Simulation summary

Compound, Space group, System, observed, Theory, V/N [Å3/atom]
Fe2Mo, P63/mmc, -0.75% biaxial strain in the (11-20) plane, -, PBEsol, 12
CrV3P4, Pm, -2% biaxial strain in the (001) plane, -, PBEsol, 12
CuPtPd4Au2, I4/mmm, -, -, PBEsol, 15
Ba2HfZrF12, C222, +1% biaxial strain in the (100) plane, -, HSE06, 15
tetragonal PdS, -, +1.2% uniaxial strain parallel to [100], unstrained PdS (P42/m): volume 17.08 Å³/atom (diffraction), r2SCAN, 17
YIr3Si2, P6/mmm, -, -, PET-OMat-S (machine-learned potential), 16
CmS2, P2_1/m, -, -, PBEsol+D4, 19
IrRhSi2, P2_1/m, -, -, SevenNet-l3i5 (machine-learned potential), 14
SiO2, P6222, -1.6% uniaxial strain along [0001], unstrained SiO2 (P6222): volume 13.23 Å³/atom (diffraction), optB88-vdW, 14
Ag2SbGaTe4, Aem2, -, -, PBEsol, 33
AuCu2GeTe4, I-42m, +1% biaxial strain in the (001) plane, -, PBEsol, 27
NbWCr2, Fm-3m, -, -, MACE-MPA-0 (machine-learned potential), 14
In3Al2PSb4, C2, -, -, PBEsol, 30
CsLiLaRuO6, F-43m, -, -, PBEsol, 15
VPt2S6, R-3, alternating spin-up and spin-down (0001) planes, -, rVV10, 19
C5H4N2O2, P2_1/m, -3% uniaxial strain parallel to [010], "unstrained C5H4N2O2 (P21/m): volume 10.17 Å³/atom (293 K, diffraction)", r2SCAN+D3(BJ), 9
NiAu2, I4/mmm, -, -, EAM (force field), 15
LaY3Ag4O4, I4mm, -1% biaxial strain in the (100) plane, -, MACE-MPA-0 (machine-learned potential), 19
C6Br6, P21/c, -, -, r2SCAN+D3(BJ), 21
RbRuSe2, C2/c, under an applied pressure of 1.5 GPa, -, PBEsol, 26
LaAg6Si2, P4/mmm, -, -, SCAN+rVV10, 18
HgTe, P6_3/mmc, under an applied pressure of 4 GPa, HgTe (F-43m) at ambient pressure: volume 33.70 Å³/atom (diffraction), PET-MAD-S 1.6 (machine-learned potential), 32
pyrite-type PbO2, Pa-3, -, PbO2 (P42/mnm): volume 13.88 Å³/atom (diffraction), PBEsol, 13
Li3TaO4, Pmma, -, "Li3TaO4 (C2/c): volume 9.43 Å³/atom (293 K, diffraction)", SCAN+rVV10, 10
Ba3ScSn2O9, P-3m1, -, -, MACE-MPA-0 (machine-learned potential), 15
Cu2HgSnSe2S2, Fmm2, -, -, PBEsol, 23
Pt8Ag, I4/mmm, -, -, GFN1-xTB (tight binding), 17
C5H5I3Zr, P2_1/m, under an applied pressure of 1.5 GPa, -, PET-MAD-S 1.6+D3(BJ) (machine-learned potential), 17
Ga4Al2As3P3, P3m1, -, -, PBEsol, 21
Ti6Tl2O, Fm-3m, -, -, SCAN, 16
elpasolite Cs2NaScCl6, -, +1% (001) biaxial strain, -, HSE06, 30
In4Al3P5As2, R3m, -, -, r2SCAN, 24